Simulation summary

Calculations on Ca6Ge2NF in Fm-3m with r²SCAN shifted to the HSE06 gap yield a refractive index at long wavelengths of 3.56, an electronic permittivity of 12.7, a refractive index at 589 nm of 3.50, an onset of direct absorption at 1 per μm of 0.70 eV, a computed onset above band gap of 0.00 eV and an onset of direct absorption at 10 per μm of 1.28 eV.

With r²SCAN+rVV10 shifted to the HSE06 gap, we obtain for Ag3PdCl7 in Cm a refractive index at long wavelengths of 2.64, an electronic permittivity of 6.96, a refractive index at 589 nm of 2.44, a birefringence at long wavelengths of 0.159, a birefringence at 589 nm of 0.084 and an onset of direct absorption at 1 per μm of 1.26 eV.

Calculations on Ba2YGaS5 in Cmc2_1 with r²SCAN+rVV10 shifted to the HSE06 gap yield a refractive index at long wavelengths of 2.27, an electronic permittivity of 5.14, a refractive index at 589 nm of 2.37, a birefringence at long wavelengths of 0.061, a birefringence at 589 nm of 0.075 and an onset of direct absorption at 1 per μm of 2.84 eV.

With r²SCAN+rVV10 shifted to the HSE06 gap, we obtain for Ag2OsBr6 in R-3 a refractive index at long wavelengths of 2.77, an electronic permittivity of 7.67, a refractive index at 589 nm of 1.89, a birefringence at long wavelengths of 0.622, a birefringence at 589 nm of 0.529 and an onset of direct absorption at 1 per μm of 1.19 eV.

With r²SCAN shifted to the HSE06 gap, we obtain for AuP2O6 in C2/c a refractive index at long wavelengths of 1.70, an electronic permittivity of 2.90, a refractive index at 589 nm of 1.74, a birefringence at long wavelengths of 0.158, a birefringence at 589 nm of 0.203 and an onset of direct absorption at 1 per μm of 2.73 eV.

Calculations on Ca4Mg4O(PO4)4F3 in C2 with r²SCAN shifted to the HSE06 gap yield a refractive index at long wavelengths of 1.61, an electronic permittivity of 2.60, a refractive index at 589 nm of 1.63, a birefringence at long wavelengths of 0.022, a birefringence at 589 nm of 0.031 and a Abbe number of 46.

Calculations on Rb2CeSc2S6 in C2/m with r²SCAN+rVV10 shifted to the HSE06 gap yield a refractive index at long wavelengths of 2.24, an electronic permittivity of 5.00, a refractive index at 589 nm of 2.40, a birefringence at long wavelengths of 0.223, a birefringence at 589 nm of 0.324 and an onset of direct absorption at 1 per μm of 2.81 eV.

With r²SCAN shifted to the HSE06 gap, we obtain for LaVO2(IO3)4·H2O in P2_1 a refractive index at long wavelengths of 1.99, an electronic permittivity of 3.97, a refractive index at 589 nm of 2.05, a birefringence at long wavelengths of 0.053, a birefringence at 589 nm of 0.062 and a Abbe number of 26.

Calculations on NiGa2MoO6 in C2/c with r²SCAN+U shifted to the HSE06 gap yield a refractive index at long wavelengths of 2.09, an electronic permittivity of 4.38, a refractive index at 589 nm of 2.20, a birefringence at long wavelengths of 0.173, a birefringence at 589 nm of 0.263 and an onset of direct absorption at 1 per μm of 2.24 eV.

Calculations on Cm4TiO4Se4 in C2/m with r²SCAN shifted to the HSE06 gap yield a refractive index at long wavelengths of 2.70, an electronic permittivity of 7.28, a refractive index at 589 nm of 2.47, a birefringence at long wavelengths of 0.451, a birefringence at 589 nm of 0.680 and an onset of direct absorption at 1 per μm of 1.44 eV.

Calculations on Ca3B2N4 in Pnnm with r²SCAN shifted to the HSE06 gap yield a refractive index at long wavelengths of 1.98, an electronic permittivity of 3.91, a refractive index at 589 nm of 2.04, a birefringence at long wavelengths of 0.033, a birefringence at 589 nm of 0.037 and a Abbe number of 24.

With r²SCAN+rVV10 shifted to the HSE06 gap, we obtain for LiYI4 in C2/m a refractive index at long wavelengths of 2.07, an electronic permittivity of 4.28, a refractive index at 589 nm of 2.15, a birefringence at long wavelengths of 0.071, a birefringence at 589 nm of 0.090 and a Abbe number of 17.

With r²SCAN+U shifted to the HSE06 gap, we obtain for Sr2CoRhO5 in Cmc2_1 a refractive index at long wavelengths of 2.36, an electronic permittivity of 5.58, a refractive index at 589 nm of 2.87, a birefringence at long wavelengths of 0.240, a birefringence at 589 nm of 0.712 and an onset of direct absorption at 1 per μm of 2.19 eV.

With r²SCAN+rVV10 shifted to the HSE06 gap, we obtain for Tl3At2Br in Immm a refractive index at long wavelengths of 2.50, an electronic permittivity of 6.24, a refractive index at 589 nm of 2.78, a birefringence at long wavelengths of 0.012, a birefringence at 589 nm of 0.041 and an onset of direct absorption at 1 per μm of 2.30 eV.

With r²SCAN+rVV10 shifted to the HSE06 gap, we obtain for FrH2 in C2/m a refractive index at long wavelengths of 1.72, an electronic permittivity of 2.97, a refractive index at 589 nm of 1.79, a birefringence at long wavelengths of 0.046, a birefringence at 589 nm of 0.056 and a Abbe number of 13.

With r²SCAN+rVV10 shifted to the HSE06 gap, we obtain for Li2AgNpCl8 in P-1 a refractive index at long wavelengths of 1.94, an electronic permittivity of 3.78, a refractive index at 589 nm of 1.47, a birefringence at long wavelengths of 0.276, a birefringence at 589 nm of 0.979 and an onset of direct absorption at 1 per μm of 1.79 eV.

With r²SCAN shifted to the HSE06 gap, we obtain for Ag2MnSnS4 in I-42m a refractive index at long wavelengths of 2.51, an electronic permittivity of 6.29, a refractive index at 589 nm of 2.69, a birefringence at long wavelengths of 0.055, a birefringence at 589 nm of 0.130 and an onset of direct absorption at 1 per μm of 1.57 eV.

With r²SCAN+rVV10 shifted to the HSE06 gap, we obtain for monoclinic titanium tetrabromide a refractive index at long wavelengths of 1.98, an electronic permittivity of 3.93, a refractive index at 589 nm of 2.08, a birefringence at long wavelengths of 0.001, a birefringence at 589 nm of 0.001 and a Abbe number of 12.

Experimentally, (NH4)2SnCl6 (Fm-3m) has a refractive index of 1.688 (powder, at 589 nm, grain immersion in white light). With r²SCAN+rVV10 shifted to the HSE06 gap, we obtain for panichiite (ammonium hexachlorostannate) a refractive index at long wavelengths of 1.73, an electronic permittivity of 3.00, a refractive index at 589 nm of 1.76, a Abbe number of 36, an onset of direct absorption at 1 per μm of 4.36 eV and a computed onset above band gap of 0.50 eV.

With r²SCAN shifted to the HSE06 gap + spin-orbit coupling, we obtain for Sr2PaScAs4 in P2/m a refractive index at long wavelengths of 3.56, an electronic permittivity of 12.7, a refractive index at 589 nm of 3.62, a birefringence at long wavelengths of 0.356, a birefringence at 589 nm of 0.559 and an onset of direct absorption at 1 per μm of 0.87 eV.

With r²SCAN shifted to the HSE06 gap, we obtain for Li2Al2SeS3 in C2 a refractive index at long wavelengths of 2.07, an electronic permittivity of 4.26, a refractive index at 589 nm of 2.13, a birefringence at long wavelengths of 0.024, a birefringence at 589 nm of 0.029 and a Abbe number of 25.

Calculations on BaMnH9 in P6_3/mmc with r²SCAN shifted to the HSE06 gap yield a refractive index at long wavelengths of 1.95, an electronic permittivity of 3.82, a refractive index at 589 nm of 2.01, a birefringence at long wavelengths of 0.054, a birefringence at 589 nm of 0.060 and a Abbe number of 26.

With r²SCAN shifted to the HSE06 gap + spin-orbit coupling, we obtain for ordered Rb0.5Na0.5PbAs in P3m1 a refractive index at long wavelengths of 3.59, an electronic permittivity of 12.9, a refractive index at 589 nm of 3.88, a birefringence at long wavelengths of 0.531, a birefringence at 589 nm of 1.150 and an onset of direct absorption at 1 per μm of 0.43 eV.

With r²SCAN shifted to the HSE06 gap, we obtain for half-Heusler ZrRhBi a refractive index at long wavelengths of 4.04, an electronic permittivity of 16.4, a refractive index at 589 nm of 5.14, an onset of direct absorption at 1 per μm of 1.73 eV, a computed onset above band gap of 0.39 eV and an onset of direct absorption at 10 per μm of 2.03 eV.

With r²SCAN+rVV10 shifted to the HSE06 gap, we obtain for Zr3Br2Cl4 in P3m1 a refractive index at long wavelengths of 2.88, an electronic permittivity of 8.32, a refractive index at 589 nm of 4.39, a birefringence at long wavelengths of 0.984, a birefringence at 589 nm of 2.686 and an onset of direct absorption at 1 per μm of 1.91 eV.

With r²SCAN+U shifted to the HSE06 gap, we obtain for Mg14MnFeO16 in P4/mmm a refractive index at long wavelengths of 1.76, an electronic permittivity of 3.09, a refractive index at 589 nm of 1.78, a birefringence at long wavelengths of 0.014, a birefringence at 589 nm of 0.017 and a Abbe number of 50.

Calculations on Tl2SrO4 in Pnma with r²SCAN shifted to the HSE06 gap yield a refractive index at long wavelengths of 2.32, an electronic permittivity of 5.40, a refractive index at 589 nm of 2.60, a birefringence at long wavelengths of 0.041, a birefringence at 589 nm of 0.101 and an onset of direct absorption at 1 per μm of 1.92 eV.

With r²SCAN shifted to the HSE06 gap, we obtain for LaTcO4Br in C2/m a refractive index at long wavelengths of 2.02, an electronic permittivity of 4.07, a refractive index at 589 nm of 2.05, a birefringence at long wavelengths of 0.179, a birefringence at 589 nm of 0.231 and an onset of direct absorption at 1 per μm of 1.86 eV.

Calculations on Cs4CaCl6 in R-3c with r²SCAN+rVV10 shifted to the HSE06 gap yield a refractive index at long wavelengths of 1.62, an electronic permittivity of 2.62, a refractive index at 589 nm of 1.64, a birefringence at long wavelengths of 0.009, a birefringence at 589 nm of 0.010 and a Abbe number of 49.

With r²SCAN shifted to the HSE06 gap, we obtain for CuAlSeS in I2_12_12_1 a refractive index at long wavelengths of 2.45, an electronic permittivity of 6.00, a refractive index at 589 nm of 2.59, a birefringence at long wavelengths of 0.007, a birefringence at 589 nm of 0.004 and an onset of direct absorption at 1 per μm of 2.78 eV.

Calculations on Na7O2(PO4) in Ibam with r²SCAN shifted to the HSE06 gap yield a refractive index at long wavelengths of 1.57, an electronic permittivity of 2.47, a refractive index at 589 nm of 1.61, a birefringence at long wavelengths of 0.063, a birefringence at 589 nm of 0.075 and a Abbe number of 17.

With r²SCAN+rVV10 shifted to the HSE06 gap, we obtain for (C8H6O4)(C4H4N2) in P-1 a refractive index at long wavelengths of 1.80, an electronic permittivity of 3.23, a refractive index at 589 nm of 1.85, a birefringence at long wavelengths of 0.461, a birefringence at 589 nm of 0.519 and a Abbe number of 20.